Relaxed structures from a DFT study of interstitial W in MgF2 (P42/mnm)

They can include metastable forms and reference structures, such as a clean host or a free molecule. Learned potentials proposed many of the starting structures, and made any amorphous part.

A periodic cell (F52Mg26W, charge +1, net moment 1 μB), relaxed in HSE06 with forces of up to 0.15 eV/Å left:
79
Lattice="9.2388 0 -3.0447 0 4.6194 -9.1341 4.6194 9.2388 0" pbc="T T T"
F 10.413 13.002 -10.844
F 8.245 9.928 -10.716
Mg 11.612 11.474 -10.668
Mg 6.891 7.012 -10.648
F 10.258 8.558 -10.6
F 8.09 5.484 -10.472
F 8.236 12.23 -9.646
Mg 5.008 4.452 -9.265
F 6.037 10.68 -9.164
W 2.321 4.625 -9.136
F 5.929 6.116 -9.119
F 3.227 7.806 -9.107
F 7.866 7.832 -9.118
Mg 4.632 9.243 -9.135
Mg 9.233 9.279 -9.114
F 10.601 10.742 -9.127
F 12.498 12.439 -9.124
Mg 9.218 4.705 -9.031
F 10.535 6.178 -9.017
F 1.027 6.258 -8.625
F 5.566 3.755 -7.582
Mg 6.929 6.96 -7.613
F 5.566 8.381 -7.614
F 10.204 8.416 -7.603
F 3.722 10.096 -7.597
F 12.969 10.133 -7.596
F 8.31 10.161 -7.622
Mg 6.914 11.505 -7.585
Mg 11.595 11.534 -7.594
F 0.934 3.909 -7.54
F 3.396 5.542 -7.464
F 8.256 5.506 -7.543
Mg 11.557 6.964 -7.538
Mg 2.291 7.165 -7.443
F 3.245 3.178 -6.086
F 7.882 3.186 -6.083
Mg 4.579 4.629 -6.082
Mg 9.251 4.608 -6.074
F 10.624 6.039 -6.063
F 5.938 6.068 -6.136
F 7.879 7.827 -6.119
Mg 4.673 9.247 -6.06
Mg 9.252 9.259 -6.109
F 5.985 10.692 -6.087
F 10.622 10.681 -6.099
F 3.293 7.869 -5.975
Mg 2.322 2.314 -4.568
Mg 6.909 2.333 -4.588
F 5.534 3.734 -4.585
F 10.193 3.705 -4.56
F 0.947 3.753 -4.552
F 3.646 5.499 -4.567
F 8.299 5.45 -4.579
Mg 6.946 6.902 -4.643
Mg 11.574 6.906 -4.569
F 5.618 8.368 -4.57
F 10.248 8.361 -4.639
F 8.318 10.113 -4.585
F 12.938 10.111 -4.6
F 5.971 5.998 -3.162
F 7.968 7.689 -3.165
Mg 9.286 9.162 -3.151
F 1.4 1.449 -3.05
F 6.005 1.428 -3.057
F 7.902 3.124 -3.055
F 3.279 3.174 -3.05
Mg 4.591 4.62 -3.077
Mg 9.27 4.588 -3.068
F 10.637 6.035 -3.063
F 12.574 7.75 -3.063
Mg 4.685 9.238 -3.056
F 3.327 7.799 -3
Mg 8.877 0.176 -2.916
Mg 6.973 6.702 -1.694
F 5.867 8.324 -1.673
F 3.711 0.719 -1.597
Mg 2.35 2.362 -1.552
F 5.542 3.771 -1.54
F 3.698 5.486 -1.523

A periodic cell (F52Mg26W, net moment 2 μB), relaxed in HSE06 with forces of up to 0.16 eV/Å left:
79
Lattice="9.2388 0 -3.0447 0 4.6194 -9.1341 4.6194 9.2388 0" pbc="T T T"
Mg 8.936 4.663 -11.998
F 8.287 9.978 -10.751
F 10.318 12.95 -10.835
Mg 6.901 6.993 -10.671
F 10.216 8.508 -10.564
Mg 11.601 11.493 -10.645
F 8.184 5.536 -10.479
F 8.183 12.196 -9.523
Mg 4.945 4.587 -9.317
F 6.05 10.604 -9.181
W 2.32 4.629 -9.136
F 6.054 6.104 -9.086
F 3.214 7.882 -9.09
F 7.835 7.884 -9.124
Mg 4.632 9.243 -9.136
Mg 9.189 9.314 -9.112
F 10.611 10.681 -9.12
F 7.645 3.314 -9.047
Mg 9.172 4.647 -9.015
F 10.568 6.09 -9.05
F 1.077 6.29 -8.747
F 5.478 3.752 -7.615
Mg 6.954 6.978 -7.595
Mg 11.539 6.956 -7.563
F 5.529 8.345 -7.599
F 10.147 8.381 -7.612
F 3.735 10.124 -7.575
F 8.282 10.204 -7.604
F 12.973 10.167 -7.584
Mg 11.522 11.543 -7.583
Mg 6.771 11.56 -7.571
F 3.46 5.564 -7.526
F 8.318 5.556 -7.511
Mg 2.281 7.135 -7.476
F 5.088 12.656 -7.334
F 3.18 3.223 -6.076
F 7.855 3.217 -6.094
Mg 4.567 4.625 -6.106
Mg 9.275 4.588 -6.058
F 5.983 6.038 -6.12
F 10.657 6 -6.086
F 7.846 7.866 -6.096
Mg 9.228 9.279 -6.123
F 10.648 10.65 -6.088
F 3.243 7.887 -5.989
Mg 4.654 9.236 -6.043
F 6.062 10.566 -6.03
F 10.185 8.31 -4.67
Mg 2.322 2.314 -4.569
Mg 6.981 2.323 -4.599
F 5.53 3.699 -4.598
F 10.221 3.662 -4.578
F 8.356 5.485 -4.569
F 3.701 5.553 -4.587
Mg 6.964 6.91 -4.618
Mg 11.55 6.89 -4.586
F 5.564 8.314 -4.55
F 13.025 10.115 -4.568
F 8.377 10.173 -4.599
F 0.887 3.693 -4.538
Mg 9.331 9.22 -3.166
F 6.24 1.313 -3.135
F 1.465 1.405 -3.062
F 7.892 3.185 -3.062
F 3.201 3.3 -3.107
Mg 4.61 4.63 -3.093
Mg 9.315 4.552 -3.07
F 6.022 5.979 -3.149
F 10.668 5.983 -3.057
F 7.935 7.776 -3.131
F 12.449 7.764 -3.095
F 3.281 7.828 -3.017
Mg 4.697 9.242 -3.031
F 4.178 1.214 -1.804
Mg 6.983 6.73 -1.662
Mg 2.493 2.305 -1.565
F 5.529 3.743 -1.562
F 5.805 8.301 -1.613
F 3.735 5.522 -1.537

A periodic cell (F52Mg26W, charge -1, net moment 5 μB), relaxed in HSE06 with forces of up to 0.12 eV/Å left:
79
Lattice="9.2388 0 -3.0447 0 4.6194 -9.1341 4.6194 9.2388 0" pbc="T T T"
Mg 11.521 11.538 -10.854
F 8.339 5.376 -10.653
F 10.124 8.158 -10.712
F 8.461 10.108 -10.672
F 10.221 12.913 -10.656
Mg 7.022 6.859 -10.634
F 11.35 10.045 -9.643
F 6.1 5.93 -9.154
F 8.055 7.707 -9.187
F 3.265 7.795 -9.213
Mg 4.711 9.143 -9.175
F 6.164 10.506 -9.234
F 7.736 12.456 -9.163
Mg 4.672 13.785 -9.154
Mg 4.676 4.439 -9.083
Mg 9.296 4.519 -9.146
F 1.434 5.938 -9.136
F 10.592 5.925 -9.118
Mg 9.441 9.348 -9.12
F 12.518 12.233 -9.12
F 9.811 11.267 -8.524
F 3.995 10.526 -8.025
F 5.86 8.253 -7.871
F 3.606 5.248 -7.66
Mg 7.144 6.834 -7.69
Mg 6.961 11.414 -7.651
F 8.359 5.345 -7.62
Mg 2.358 6.859 -7.585
F 10.226 8.372 -7.583
F 5.533 12.832 -7.62
F 8.129 9.859 -7.499
F 5.757 4.05 -7.427
Mg 11.345 11.641 -7.443
F 12.851 10.346 -7.318
F 3.29 3.045 -6.105
Mg 9.309 4.519 -6.076
F 10.627 5.985 -6.127
F 7.983 7.627 -6.074
W 4.539 7.759 -6.09
Mg 9.238 9.155 -6.069
Mg 4.016 10.317 -6.13
F 5.918 10.715 -6.051
F 7.834 3.224 -5.993
Mg 4.528 4.573 -6.025
F 6.054 6.022 -5.97
F 10.554 10.634 -5.956
F 0.952 3.616 -4.557
F 10.218 3.618 -4.581
F 5.562 3.656 -4.558
Mg 2.35 6.898 -4.615
Mg 11.582 6.856 -4.635
F 10.162 8.268 -4.562
Mg 2.356 2.219 -4.544
Mg 6.97 2.253 -4.518
F 8.417 5.406 -4.545
Mg 7.134 6.834 -4.48
F 8.303 10.016 -4.535
F 13.006 10.125 -4.545
F 3.599 5.255 -4.445
F 5.883 8.306 -4.294
F 10.663 5.946 -3.158
F 12.383 7.915 -3.161
F 6.062 1.345 -3.022
F 1.421 1.358 -3.016
F 3.306 3.062 -3.023
F 7.877 3.149 -3.033
Mg 4.68 4.509 -3.021
Mg 9.313 4.494 -3.035
F 6.115 5.908 -3.045
F 8.026 7.705 -2.971
F 3.24 7.805 -2.994
Mg 4.644 9.179 -3.043
Mg 9.295 9.202 -3.026
F 5.608 3.613 -1.55
F 3.763 5.458 -1.568
F 3.766 0.805 -1.494
Mg 2.368 2.198 -1.505
Mg 6.989 6.859 -1.536
F 5.546 8.239 -1.527

A periodic cell (F52Mg26W, charge -2, net moment 4 μB), relaxed in HSE06 with forces of up to 0.36 eV/Å left:
79
Lattice="9.2388 0 -3.0447 0 4.6194 -9.1341 4.6194 9.2388 0" pbc="T T T"
Mg 11.53 11.528 -10.768
F 8.321 5.379 -10.668
F 10.117 8.133 -10.718
F 8.459 10.088 -10.675
F 10.264 12.967 -10.701
Mg 7.016 6.862 -10.627
F 11.34 9.965 -9.623
Mg 9.281 4.473 -9.164
F 1.369 5.97 -9.156
F 8.056 7.73 -9.188
F 3.256 7.781 -9.206
F 6.137 10.486 -9.231
F 7.731 12.374 -9.2
Mg 4.679 4.37 -9.072
F 6.117 5.917 -9.149
F 10.532 5.905 -9.121
Mg 4.7 9.113 -9.119
Mg 9.467 9.341 -9.138
F 12.504 12.256 -9.119
F 9.917 11.422 -8.679
F 3.979 10.501 -7.986
F 3.431 5.119 -7.786
F 5.881 8.252 -7.82
Mg 7.181 6.849 -7.674
Mg 6.926 11.422 -7.651
F 5.518 12.839 -7.661
F 8.386 5.348 -7.644
F 10.246 8.394 -7.591
F 8.23 9.957 -7.559
Mg 2.384 6.834 -7.546
Mg 11.378 11.739 -7.466
F 5.667 4.089 -7.343
F 12.837 10.398 -7.315
F 3.26 3.052 -6.109
Mg 9.321 4.555 -6.079
F 10.582 6.047 -6.088
F 8.068 7.715 -6.08
Mg 9.289 9.211 -6.083
Mg 4.024 10.023 -6.111
F 5.915 10.732 -6.057
F 7.835 3.283 -5.982
Mg 4.358 4.71 -6.024
F 6.36 6.042 -6.026
W 4.585 7.484 -6.047
F 10.557 10.703 -6
F 10.239 3.63 -4.597
F 5.528 3.715 -4.569
Mg 2.365 6.878 -4.631
Mg 11.584 6.867 -4.603
F 12.967 10.133 -4.572
Mg 2.348 2.231 -4.542
Mg 6.944 2.308 -4.535
F 0.942 3.611 -4.537
F 8.476 5.432 -4.511
Mg 7.202 6.87 -4.489
F 10.194 8.323 -4.549
F 8.318 10.037 -4.549
F 3.375 5.089 -4.326
F 5.93 8.305 -4.308
F 6.122 5.902 -3.061
F 10.673 5.957 -3.111
F 12.397 7.896 -3.133
Mg 4.63 9.17 -3.102
F 1.415 1.347 -3.018
F 6.041 1.397 -3.037
F 3.345 2.976 -2.981
F 7.872 3.163 -3.038
Mg 4.655 4.505 -3.011
Mg 9.339 4.483 -3.033
F 8.049 7.706 -2.951
F 3.233 7.809 -2.971
Mg 9.295 9.231 -3.026
Mg 6.959 6.83 -1.553
F 3.753 0.769 -1.477
Mg 2.361 2.17 -1.488
F 5.608 3.621 -1.529
F 3.757 5.448 -1.539
F 5.534 8.246 -1.548
Mg 4.644 9.18 -0.046

A periodic cell (F52Mg26W, charge -3, net moment 1 μB), relaxed in HSE06 with forces of up to 0.21 eV/Å left:
79
Lattice="9.2388 0 -3.0447 0 4.6194 -9.1341 4.6194 9.2388 0" pbc="T T T"
F 9.607 6.165 -11.107
F 10.206 12.69 -10.761
F 8.251 10.159 -10.666
Mg 11.546 11.319 -10.688
Mg 6.594 6.911 -10.538
F 7.669 5.143 -10.323
F 9.976 8.484 -10.309
F 2.027 5.616 -9.622
Mg 9.2 4.777 -9.178
Mg 6.102 4.467 -9.129
Mg 0.059 4.635 -9.125
W 4.139 6.053 -9.119
F 7.725 7.835 -9.067
F 2.016 8.219 -9.139
Mg 4.708 8.846 -9.125
F 5.923 10.557 -9.103
F 10.566 10.577 -9.075
F 7.7 12.337 -9.082
Mg 8.982 9.315 -9
F 12.287 12.331 -9.032
F 10.479 6.153 -8.84
Mg 6.482 6.877 -7.679
F 8.113 5.492 -7.646
F 3.684 10.019 -7.6
Mg 6.812 11.539 -7.589
F 5.386 12.912 -7.552
F 5.505 3.409 -7.474
Mg 11.514 7.017 -7.524
Mg 2.003 7.069 -7.51
F 10.108 8.427 -7.509
F 12.913 10.077 -7.533
Mg 11.47 11.318 -7.502
F 8.237 10.178 -7.45
F 3.217 5.522 -7.276
F 5.83 8.655 -7.305
Mg 4.604 4.66 -6.238
F 3.155 3.235 -6.086
F 7.714 3.204 -6.129
Mg 9.05 4.718 -6.149
F 10.56 6.056 -6.047
F 7.903 7.745 -6.007
F 3.134 7.927 -5.989
Mg 9.168 9.198 -5.992
Mg 4.59 9.25 -6.031
F 5.852 10.79 -6.004
F 5.995 6.024 -5.881
F 10.653 10.51 -5.941
F 9.812 3.599 -4.838
Mg 2.259 2.384 -4.586
F 5.45 3.718 -4.608
F 0.773 3.786 -4.618
F 3.675 5.637 -4.595
F 8.253 10.151 -4.586
F 8.395 0.944 -4.546
Mg 6.935 2.374 -4.525
F 8.29 5.517 -4.482
Mg 11.541 6.894 -4.522
Mg 6.968 6.976 -4.509
F 10.124 8.285 -4.506
F 5.54 8.38 -4.516
F 6.083 1.336 -3.158
F 3.031 3.488 -3.182
F 1.335 1.461 -3.126
Mg 4.569 4.744 -3.124
F 10.565 5.998 -3.086
F 5.939 6.168 -3.066
F 7.821 3.191 -3.008
Mg 9.32 4.451 -2.997
F 12.485 7.775 -3.024
F 3.195 7.866 -2.97
F 7.807 7.907 -2.965
Mg 4.656 9.239 -2.991
Mg 9.302 9.209 -2.965
F 3.774 1.363 -2.077
F 5.695 3.978 -1.81
Mg 2.202 2.559 -1.646
F 3.649 5.49 -1.525
Mg 6.872 6.893 -1.467
F 5.425 8.236 -1.512

A periodic cell (F52Mg26W), relaxed in HSE06 with forces of up to 0.17 eV/Å left:
79
Lattice="9.2388 0 -3.0447 0 4.6194 -9.1341 4.6194 9.2388 0" pbc="T T T"
F 10.433 13.037 -10.819
Mg 6.894 6.991 -10.653
F 8.237 9.928 -10.721
Mg 11.609 11.495 -10.664
F 10.265 8.558 -10.594
F 8.072 5.45 -10.499
F 8.287 12.252 -9.717
Mg 4.944 4.495 -9.248
F 6.056 10.596 -9.157
W 2.332 4.626 -9.134
F 5.943 6.121 -9.115
F 7.869 7.824 -9.118
F 3.208 7.886 -9.113
Mg 4.631 9.242 -9.136
Mg 9.226 9.287 -9.119
F 10.608 10.74 -9.128
F 12.499 12.438 -9.11
Mg 9.21 4.723 -9.03
F 10.503 6.21 -8.993
F 0.982 6.234 -8.56
F 5.593 3.767 -7.588
Mg 6.923 6.956 -7.606
Mg 11.558 6.973 -7.554
F 5.546 8.359 -7.604
F 10.193 8.43 -7.596
F 3.734 10.126 -7.596
F 12.963 10.136 -7.596
F 8.305 10.185 -7.631
Mg 11.588 11.541 -7.594
Mg 6.914 11.59 -7.625
F 0.934 3.912 -7.453
F 8.253 5.502 -7.527
Mg 2.312 7.133 -7.484
F 3.406 5.551 -7.348
F 7.888 3.179 -6.08
Mg 4.57 4.622 -6.086
Mg 9.269 4.592 -6.065
F 10.63 6.037 -6.063
F 5.955 6.053 -6.121
F 7.872 7.83 -6.119
Mg 4.671 9.264 -6.066
Mg 9.233 9.275 -6.116
F 6.004 10.697 -6.111
F 10.615 10.688 -6.102
F 3.277 3.147 -6.045
F 3.268 7.902 -5.987
F 10.25 8.364 -4.655
Mg 2.322 2.314 -4.568
Mg 6.915 2.325 -4.587
F 5.539 3.73 -4.586
F 10.198 3.682 -4.55
F 0.95 3.767 -4.55
F 8.309 5.437 -4.585
Mg 6.944 6.894 -4.628
Mg 11.58 6.91 -4.576
F 5.607 8.361 -4.593
F 8.313 10.1 -4.587
F 12.91 10.1 -4.594
F 3.657 5.506 -4.544
F 7.998 7.657 -3.189
Mg 9.293 9.144 -3.153
F 6.003 1.429 -3.072
F 1.367 1.48 -3.091
F 7.894 3.128 -3.053
Mg 4.593 4.602 -3.071
Mg 9.277 4.58 -3.063
F 5.996 5.965 -3.149
F 10.633 6.043 -3.064
F 12.561 7.744 -3.067
F 3.259 3.17 -3.026
F 3.309 7.813 -3.016
Mg 4.694 9.244 -3.05
Mg 8.94 0.131 -2.935
F 5.86 8.318 -1.786
F 3.714 0.721 -1.685
Mg 6.951 6.734 -1.651
Mg 2.349 2.277 -1.511
F 5.529 3.738 -1.541
F 3.716 5.506 -1.533

A periodic cell (F52Mg26W, charge -2, net moment 2 μB), relaxed in HSE06 with forces of up to 0.12 eV/Å left:
79
Lattice="9.2388 0 -3.0447 0 4.6194 -9.1341 4.6194 9.2388 0" pbc="T T T"
F 8.361 5.431 -10.69
F 10.054 8.191 -10.726
F 8.442 10.16 -10.678
Mg 11.567 11.55 -10.723
F 10.231 12.952 -10.713
Mg 7.022 6.876 -10.633
F 11.325 9.971 -9.594
F 3.2 7.836 -9.28
Mg 9.299 4.507 -9.171
F 10.612 5.911 -9.177
F 8.059 7.774 -9.207
F 6.13 10.511 -9.242
F 1.43 5.945 -9.118
F 6.18 5.89 -9.141
Mg 4.683 9.113 -9.101
Mg 9.426 9.387 -9.129
F 12.429 12.389 -9.113
F 7.693 12.496 -9.089
Mg 4.722 4.406 -9.05
F 9.884 11.413 -8.712
F 5.901 8.249 -7.864
F 3.996 10.482 -7.912
F 8.48 5.428 -7.666
F 3.786 5.558 -7.703
Mg 7.229 6.884 -7.675
Mg 2.338 7.012 -7.574
F 10.228 8.393 -7.599
Mg 6.842 11.368 -7.622
F 5.498 12.829 -7.648
F 8.218 9.972 -7.545
Mg 11.412 11.692 -7.523
F 12.871 10.344 -7.404
F 5.62 3.983 -7.305
F 3.177 3.057 -6.13
Mg 9.313 4.575 -6.089
F 6.516 5.921 -6.09
F 10.596 6.055 -6.073
W 4.649 7.183 -6.145
F 8.042 7.761 -6.056
Mg 9.295 9.212 -6.077
Mg 3.946 9.63 -6.147
F 7.844 3.266 -6.014
F 5.872 10.62 -6.041
F 10.591 10.683 -6.021
Mg 4.414 4.532 -5.899
Mg 2.287 2.19 -4.554
F 10.193 3.61 -4.602
Mg 2.427 6.915 -4.624
Mg 11.567 6.87 -4.572
F 8.328 10.066 -4.56
F 13 10.141 -4.582
Mg 6.974 2.289 -4.546
F 0.92 3.593 -4.544
F 5.527 3.654 -4.504
F 8.489 5.476 -4.508
Mg 7.137 6.852 -4.509
F 5.771 8.227 -4.469
F 10.185 8.326 -4.531
F 3.338 5.035 -4.289
F 10.688 5.962 -3.072
F 12.417 7.897 -3.112
Mg 4.612 9.137 -3.13
F 6.067 1.381 -3.037
F 3.314 2.947 -2.992
F 7.86 3.191 -3.05
Mg 4.635 4.508 -2.97
Mg 9.311 4.533 -3.045
F 6.12 5.911 -3.028
F 7.955 7.783 -2.986
Mg 9.283 9.248 -3.024
F 6.037 10.513 -3.029
F 3.214 7.819 -2.928
F 5.539 8.259 -1.562
F 3.767 0.786 -1.451
Mg 2.337 2.156 -1.506
F 5.588 3.607 -1.514
F 3.757 5.471 -1.512
Mg 6.978 6.894 -1.521
Mg 4.659 9.186 -0.044

A periodic cell (F52Mg26W, charge -1, net moment 3 μB), relaxed in HSE06:
79
Lattice="9.2388 0 -3.0447 0 4.6194 -9.1341 4.6194 9.2388 0" pbc="T T T"
F 10.053 8.098 -10.682
F 8.494 10.132 -10.685
Mg 11.458 11.486 -10.732
F 10.186 12.923 -10.73
F 8.38 5.43 -10.635
Mg 7.011 6.868 -10.634
F 11.45 9.839 -9.652
Mg 9.33 4.512 -9.153
F 6.193 5.805 -9.191
F 3.165 7.859 -9.181
Mg 4.645 9.187 -9.18
F 6.198 10.447 -9.177
F 7.773 12.434 -9.165
Mg 4.689 4.447 -9.12
F 1.419 5.938 -9.134
F 10.654 5.916 -9.111
F 7.949 7.781 -9.138
Mg 9.47 9.347 -9.14
F 12.546 12.224 -9.115
Mg 4.635 13.792 -9.134
F 10.01 11.308 -8.774
F 5.513 7.889 -7.97
F 3.997 10.572 -8.017
F 3.619 5.34 -7.747
Mg 7.137 6.771 -7.688
F 8.437 5.38 -7.638
Mg 2.372 6.891 -7.558
F 10.2 8.339 -7.6
Mg 6.985 11.478 -7.636
F 5.553 12.862 -7.638
F 8.254 9.994 -7.543
Mg 11.382 11.678 -7.467
F 5.653 3.994 -7.426
F 12.864 10.38 -7.306
F 3.286 3.167 -6.104
Mg 9.331 4.541 -6.076
F 10.645 6.001 -6.112
W 4.728 7.697 -6.067
F 7.869 7.761 -6.076
Mg 9.251 9.178 -6.086
Mg 4.106 10.207 -6.124
F 6 10.776 -6.061
F 7.819 3.28 -5.998
Mg 4.526 4.722 -6.036
F 6.33 5.888 -6.006
F 12.403 7.867 -6.032
F 10.573 10.647 -6.001
F 10.187 3.577 -4.595
F 5.523 3.67 -4.569
Mg 2.386 6.925 -4.622
Mg 11.567 6.881 -4.593
F 10.107 8.256 -4.566
F 8.323 10.069 -4.563
F 8.373 0.924 -4.527
Mg 2.391 2.277 -4.549
Mg 6.941 2.295 -4.534
F 0.964 3.623 -4.538
F 8.516 5.457 -4.524
Mg 7.153 6.779 -4.463
F 3.611 5.318 -4.39
F 5.529 7.93 -4.174
F 10.695 5.909 -3.116
F 12.335 7.936 -3.111
F 6.084 10.516 -3.054
F 6.053 1.367 -3.04
F 3.281 3.083 -2.995
F 7.84 3.186 -3.035
Mg 4.684 4.5 -3.01
Mg 9.329 4.472 -3.03
F 6.203 5.795 -2.998
F 7.909 7.785 -2.992
Mg 4.588 9.213 -3.002
Mg 9.272 9.229 -3.046
F 3.784 5.506 -1.574
F 3.776 0.84 -1.494
Mg 2.346 2.183 -1.494
F 5.552 3.584 -1.518
Mg 6.975 6.838 -1.514
F 5.506 8.219 -1.493

A periodic cell (F52Mg26W, charge +6), relaxed in DD-RSH-CAM:
79
Lattice="9.2388 0 -3.0447 0 4.6194 -9.1341 4.6194 9.2388 0" pbc="T T T"
F 8.302 5.436 -10.77
F 10.114 12.888 -10.74
F 8.296 10.154 -10.618
Mg 11.398 11.4 -10.611
F 10.101 8.341 -10.491
Mg 7.1 6.933 -10.449
F 12.436 12.382 -9.272
Mg 9.2 4.557 -9.205
F 10.589 5.993 -9.151
F 3.124 8.104 -9.247
F 7.862 12.505 -9.169
Mg 4.673 4.595 -9.11
Mg 0.22 4.682 -9.095
F 6.066 5.977 -9.13
F 1.424 6.136 -9.113
Mg 4.88 9.228 -9.061
Mg 9.091 9.347 -9.071
F 6.124 10.676 -9.069
F 10.628 10.549 -9.019
F 7.902 7.811 -8.939
F 8.335 5.443 -7.678
F 3.702 10.128 -7.667
Mg 11.616 11.62 -7.733
F 5.537 3.668 -7.581
F 3.726 5.597 -7.637
Mg 6.905 6.723 -7.572
Mg 2.284 6.972 -7.55
Mg 6.982 11.698 -7.642
F 5.519 12.941 -7.647
F 8.219 10.102 -7.513
F 12.999 10.09 -7.532
F 5.713 8.42 -7.416
F 10.562 8.344 -6.715
F 7.946 3.191 -6.269
Mg 9.255 4.622 -6.231
F 3.216 3.247 -6.078
Mg 4.554 4.623 -6.132
F 6.012 5.877 -6.053
Mg 4.417 9.264 -6.112
F 10.779 5.847 -6.012
F 7.863 7.513 -6.034
F 3.146 7.798 -5.958
Mg 7.345 9.282 -6.047
F 10.839 10.522 -5.989
F 6.063 10.669 -6.049
W 11.317 8.973 -5.144
F 5.783 8.439 -4.775
F 12.85 10.084 -4.825
Mg 7.216 3.311 -4.598
F 0.946 3.767 -4.626
Mg 2.327 6.61 -4.617
Mg 2.383 2.538 -4.5
F 5.439 3.656 -4.533
F 10.136 3.753 -4.521
F 8.12 5.103 -4.539
F 3.793 5.478 -4.5
Mg 6.894 6.711 -4.548
F 9.924 8.033 -4.494
F 8.15 10.09 -4.491
F 12.167 8.14 -3.712
F 10.709 10.054 -3.717
Mg 5.082 9.305 -3.216
F 7.718 7.747 -3.085
F 1.523 1.566 -3.016
Mg 4.757 4.593 -2.978
F 10.641 5.84 -3.007
F 6.062 5.968 -3.014
F 3.432 8.025 -2.957
F 7.888 3.097 -2.901
Mg 8.97 9.129 -2.946
F 3.119 3.492 -2.812
Mg 9.197 4.548 -2.841
F 3.798 0.946 -1.496
F 5.643 3.6 -1.489
Mg 6.909 6.923 -1.482
F 5.597 8.477 -1.546
Mg 2.408 2.226 -1.446
Mg 2.317 5.019 -1.397
F 4.045 5.562 -1.443

A periodic cell (F52Mg26W, charge +4, net moment 2 μB), relaxed in DD-RSH-CAM with forces of up to 0.55 eV/Å left:
79
Lattice="9.2388 0 -3.0447 0 4.6194 -9.1341 4.6194 9.2388 0" pbc="T T T"
F 10.495 13.117 -10.802
F 10.215 8.512 -10.679
Mg 11.542 11.268 -10.699
Mg 6.959 7.217 -10.617
F 8.288 9.974 -10.636
F 8.009 5.368 -10.514
Mg 9.416 4.681 -9.185
F 10.634 6.159 -9.243
F 3.281 7.841 -9.169
F 12.458 12.415 -9.191
W 2.332 4.618 -9.141
Mg 6.556 4.591 -9.095
F 1.379 6.343 -9.142
F 5.995 6.333 -9.138
F 7.965 7.836 -9.097
Mg 4.632 9.243 -9.136
Mg 9.325 9.212 -9.087
F 5.983 10.645 -9.102
F 10.623 10.68 -9.115
F 7.886 12.14 -9.127
F 8.103 5.394 -7.838
F 3.395 5.459 -7.772
F 1.232 3.844 -7.735
F 5.704 3.77 -7.631
Mg 6.972 7.117 -7.562
F 10.287 8.373 -7.573
F 5.634 8.484 -7.578
F 3.678 9.982 -7.569
F 12.95 10.094 -7.585
Mg 11.56 11.398 -7.551
Mg 2.359 7.281 -7.543
F 8.397 9.975 -7.545
Mg 7.006 11.195 -7.519
F 3.261 3.137 -6.183
F 7.873 3.193 -6.155
Mg 9.151 4.673 -6.162
F 5.967 6.104 -6.181
F 10.549 6.082 -6.161
Mg 4.67 4.581 -6.128
F 3.331 7.817 -6.029
F 7.954 7.785 -6.021
Mg 4.677 9.219 -6.017
Mg 9.352 9.194 -6.02
F 5.98 10.677 -6.024
F 10.629 10.674 -6.026
F 3.672 5.471 -4.66
Mg 2.323 2.313 -4.567
Mg 6.942 2.469 -4.631
F 0.94 3.801 -4.619
F 5.552 3.773 -4.599
F 10.107 3.891 -4.637
F 8.216 5.494 -4.609
Mg 11.53 6.75 -4.619
Mg 6.885 6.928 -4.589
F 12.799 10.096 -4.55
Mg 2.379 6.939 -4.548
F 5.592 8.395 -4.478
F 8.325 10.064 -4.518
F 10.398 8.473 -4.341
F 3.284 3.191 -3.112
F 7.88 3.187 -3.067
Mg 4.587 4.648 -3.121
Mg 9.179 4.654 -3.095
F 5.933 6.05 -3.108
F 10.537 6.031 -3.084
Mg 11.945 9.277 -3.086
F 1.383 1.492 -2.953
F 6.045 1.452 -2.991
F 12.508 7.534 -3.043
F 3.296 7.762 -2.955
Mg 9.085 9.186 -2.992
Mg 4.593 9.287 -3.012
F 7.87 7.707 -2.941
Mg 2.259 2.67 -1.618
F 5.587 3.887 -1.568
F 3.631 5.384 -1.559
Mg 6.907 6.589 -1.594
F 3.412 0.785 -1.4
F 5.867 8.409 -1.367

A periodic cell (F52Mg26W, charge +3, net moment 3 μB), relaxed in DD-RSH-CAM with forces of up to 0.11 eV/Å left:
79
Lattice="9.2388 0 -3.0447 0 4.6194 -9.1341 4.6194 9.2388 0" pbc="T T T"
F 10.505 13.117 -10.799
F 10.222 8.508 -10.657
F 8.281 9.978 -10.659
Mg 11.546 11.266 -10.697
Mg 6.956 7.22 -10.619
F 7.998 5.369 -10.517
Mg 9.446 4.651 -9.218
F 10.599 6.178 -9.197
F 3.284 7.866 -9.158
F 12.448 12.406 -9.186
W 2.326 4.623 -9.136
Mg 6.55 4.585 -9.086
F 6.01 6.331 -9.136
F 1.375 6.384 -9.129
F 7.955 7.847 -9.098
Mg 4.632 9.243 -9.136
Mg 9.303 9.235 -9.087
F 5.98 10.62 -9.114
F 10.626 10.679 -9.11
F 7.891 12.101 -9.142
F 8.106 5.384 -7.848
F 1.207 3.762 -7.632
F 5.719 3.759 -7.622
F 3.429 5.495 -7.64
Mg 6.973 7.113 -7.56
F 10.262 8.396 -7.559
F 5.618 8.459 -7.572
F 3.699 10.007 -7.559
F 12.964 10.077 -7.558
Mg 2.361 7.224 -7.549
F 8.362 9.994 -7.541
Mg 6.974 11.264 -7.532
Mg 11.575 11.384 -7.543
F 7.883 3.188 -6.155
Mg 4.613 4.62 -6.168
Mg 9.178 4.65 -6.167
F 5.986 6.1 -6.177
F 10.543 6.087 -6.158
F 3.275 3.124 -6.143
F 3.304 7.842 -6.026
F 7.96 7.78 -6.024
Mg 4.679 9.214 -6.008
Mg 9.325 9.217 -6.015
F 5.993 10.656 -6.02
F 10.62 10.678 -6.027
Mg 2.322 2.314 -4.568
Mg 6.928 2.482 -4.638
F 0.939 3.794 -4.621
F 5.538 3.79 -4.624
F 10.141 3.872 -4.642
F 3.664 5.503 -4.648
F 8.241 5.471 -4.622
Mg 11.529 6.754 -4.622
Mg 6.907 6.907 -4.585
Mg 2.357 6.96 -4.552
F 12.785 10.107 -4.559
F 5.6 8.364 -4.489
F 8.325 10.072 -4.516
F 10.396 8.483 -4.334
F 3.271 3.211 -3.117
F 7.877 3.187 -3.071
Mg 9.2 4.631 -3.094
Mg 4.585 4.653 -3.129
F 5.961 6.025 -3.111
F 10.548 6.019 -3.084
Mg 11.953 9.281 -3.096
F 1.369 1.504 -2.993
F 6.054 1.46 -2.996
F 12.493 7.535 -3.046
F 7.904 7.689 -2.985
F 3.278 7.767 -2.959
Mg 4.65 9.247 -2.97
Mg 9.057 9.216 -2.962
Mg 2.29 2.603 -1.606
F 5.565 3.86 -1.578
F 3.647 5.408 -1.565
Mg 6.904 6.644 -1.588
F 3.437 0.867 -1.505
F 5.834 8.371 -1.497
